First-principles data

Crystal; Symmetry; Method; Remark; Result; measured
Am2Ta2O7; Fd-3m; r²SCAN; -; "bare plasma frequency ω_pl 0.91 eV; r.m.s. Fermi speed 0.95 ×10⁵ m/s; λ × ρ_0 65.2 ×10⁻¹⁶ Ω m²; charge-current spin polarization P_j 99 %"; -
GdBrCl2; C2/m; r2SCAN+rVV10; -; mean Gd spin moment together with the spin it induces in its surroundings 7 μ_B; -
Tl2MnSiS4; C2/c; r2SCAN+rVV10; -; effective mass of electrons 1.40 m0; -
SmNbO4; C2/c; HSE; 4f levels left out; calculated minimum direct band gap 5.35 eV; band gap 4.95 eV (monoclinic fergusonite, powder, UV-vis diffuse reflectance)